Computed values

With GGA-PBE, we obtain for Mo4InSe8 (F-43m, No. 216) (remark: doubtful) a mean density of states in a window of roughly ±0.4 eV centred on E_F of 0.393 states/eV per atom and a spin polarization near E_F of -17.26 %.
Calculations on Zr4HfSe10 (Immm) with r²SCAN yield a ρ_calc of 6.231 g/cm^3, a mean nearest-neighbor separation of 2.835 angstrom, a unit cell dimension a of 4.657 angstrom, a lattice constant b of 6.570 angstrom, a c of 23.22 angstrom and a mean Se-site bond distance (CN = 4) of 2.847 angstrom.
With AM05, we obtain for Sr2RuFeO6 (Fm-3m, No. 225) a mean density of states in a window of roughly ±0.2 eV centred on E_F of 0.541 states/eV per atom, a spin polarization near E_F of 38.17 % and a highest spin magnetic moment among all atomic sites of 3.146 μ_B.
With PET-MAD-S 1.6 (machine-learned potential), we obtain for Li2PdGa (F-43m, No. 216) an atomic volume of 13.8 A^3/atom.
Calculations on PbTiO3 (R3m, No. 160) (-1% uniaxial strain along [0001]) with GGA-PBEsol yield a strain-induced change in total energy of 0.802 meV/atom and a stress along the uniaxial loading direction (positive for tension) of -1.844 GPa.
With PET-OMAD-S+D3(BJ) (machine-learned potential), we obtain for brookite TiO2 (Pbca, No. 61) (-1.5% uniaxial strain along [010]) a strain-induced change in total energy of 1.139 meV/atom and a stress along the uniaxial loading direction (positive for tension) of -2.230 GPa.
Calculations on AlB2-type VB2 (P6/mmm, No. 191) (-3% biaxial strain in the (0001) plane, other dimensions held) with BLYP (remark: without LO-TO splitting) yield a highest optical phonon frequency at Γ of 990 1/cm.
With PET-OMat-S (machine-learned potential), we obtain for 4H diamond (C) (-0.8% uniaxial strain along [0001]) an atomic volume of 5.7 A^3/atom. Experiment gives unstrained C (Fd-3m) a volume of 5.67 Å³/atom (diffraction).
Calculations on FeI2 (P-3m1, No. 164) with rev-vdW-DF2 yield a formation energy of -0.36 eV/atom. When FeI2 (P-3m1) is measured, the formation enthalpy is -116.4 kJ/mol (298 K).
With PW91, we obtain for wurtzite AlSb a calculated VBM–CBM gap of 0.98 eV. Experiment gives AlSb (F-43m) a band gap of 1.63 eV (300 K, bulk).
Calculations on SiC (R-3m, No. 166) with MEAM (force field) yield an atomic volume of 9.8 A^3/atom. In the lab, SiC (R3m) shows a volume of 10.33 Å³/atom (diffraction).
Calculations on Ca2TiSnO6 (I4/m, No. 87) with GGA-PBEsol (remark: without LO-TO splitting) yield a highest optical phonon frequency at Γ of 797 1/cm.
Calculations on rhombohedral Al4C3 (-1.2% uniaxial strain along [1-100]) with GGA-PBE yield an atomic volume of 11.6 A^3/atom. In the lab, unstrained Al4C3 (R-3m) shows a volume of 11.42 Å³/atom (diffraction).
Calculations on WTi2VS8 (Cmm2, No. 35) with GFN1-xTB (tight binding) (remark: doubtful: it relaxed to a cell whose proportions differ from the given one's by over 8%) yield a mean density of states in a window of roughly ±0.4 eV centred on E_F of 1.359 states/eV per atom.
Calculations on Mo2S3Se (Pmm2, No. 25) (+2.4% biaxial strain in the (010) plane) with HSE06@PBE yield a calculated smallest valence-to-conduction band gap at the same k-point of 1.509 eV.
With rev-vdW-DF2, we obtain for cubic CsGeI3 (Pm-3m, No. 221) a lowest ω_opt(Γ) (< 0 if imaginary) of -71.54 1/cm.
Calculations on NdVO3 (Pm-3m, No. 221) with GGA-PBEsol yield a ρ_calc of 7.334 g/cm^3, a mean nearest-neighbor separation of 2.060 angstrom, a unit cell dimension a of 3.804 angstrom and a mean V-site bond distance (CN = 6) of 1.902 angstrom. Experimentally, it has a = 3.89 Å (diffraction). Experimentally, NdVO3 (perovskite, Pnma) has a density of 6.868 g/cm³ (from unit-cell volume).
Calculations on Mg4SeTe3 (Cm, No. 8) (-1.5% biaxial strain in the (001) plane) with GGA-PBEsol yield a strain-induced change in total energy of 2.203 meV/atom and a mean in-plane stress σ_∥ (positive = tensile) of -0.748 GPa.
Calculations on VO2(B) (C2/m) with GGA-PBE yield a mean density of states in a window of roughly ±0.4 eV centred on E_F of 0.413 states/eV per atom, a spin polarization near E_F of 92.28 % and a highest spin magnetic moment among all atomic sites of 0.895 μ_B.
With GGA-PBEsol, we obtain for a two-dimensional crystal of VSe2 an EA of 5.47 eV.
Calculations on Pt2Ru2GeSi3 (Pm, No. 6) with SCAN (remark: doubtful) yield a mean density of states in a window of roughly ±0.2 eV centred on E_F of 0.079 states/eV per atom.
With SevenNet-l3i5 (machine-learned potential), we obtain for CuAlO2 (I-42d, No. 122) an atomic volume of 11.4 A^3/atom. In experiments on CuAlO2 (R-3m), the volume is 10.04 Å³/atom (diffraction).
Calculations on InGa4As5 (Imm2, No. 44) (-1% biaxial strain in the (001) plane) with GGA-PBE yield a distance from indium to the furthest atom in its first coordination sphere of 2.651 angstrom and a lattice strain perpendicular to the (001) planes of 0.876 %.
With r²SCAN, we obtain for kappa-Al2O3 (+2% biaxial strain in the (001) plane, other dimensions held) a CBM effective mass of 0.37 m0.
Calculations on L12 PtFe3 with r²SCAN yield a net spin moment of 2.32 μB per atom. In experiments on it, the saturation moment per atom is 2.2 μB (Cu3Au (L1_2) type, ordered, extrapolated to 0 K, magnetization).
With PET-OMat-S (machine-learned potential), we obtain for VRu5Co4 (P4/mmm, No. 123) an atomic volume of 12.8 A^3/atom.
Calculations on SiGe3C4 (P-43m, No. 215) (+2% uniaxial strain along [001], other dimensions held) with GGA-PBEsol yield a lowest ω_opt(Γ) (< 0 if imaginary) of 208.8 1/cm, a relative permittivity ε_r (electronic contribution, averaged over directions) of 7.901 and a long-wavelength refractive index n_∞ averaged over polarisation directions of 2.811.
With PET-OMAD-S (machine-learned potential), we obtain for SnSi3 (R3m, No. 160) (+1.5% uniaxial strain along [11-20]) a strain-induced change in total energy of 1.428 meV/atom and a stress along the uniaxial loading direction (positive for tension) of 1.332 GPa.
Calculations on KAu5 (P6/mmm, No. 191) with GGA-PBE yield an atomic volume of 22.1 A^3/atom. Measurements on it find a volume of 20.75 Å³/atom (diffraction).
With HSE06@PBE, we obtain for Li2TaNbO6 (R3) (-1% uniaxial strain along [0001]) a calculated VBM–CBM gap of 5.48 eV.
Calculations on hcp Y (P63/mmc) (at 1.5 GPa) with GGA-PBE yield an atomic volume of 31.7 A^3/atom. In experiments on Y (P63/mmc) at ambient pressure, the volume is 33.18 Å³/atom (diffraction).
With PET-OMat-S+D3(BJ) (machine-learned potential), we obtain for Hf3ZrS8 (C2/m, No. 12) (+1.6% uniaxial strain along [001]) an atomic volume of 21.8 A^3/atom.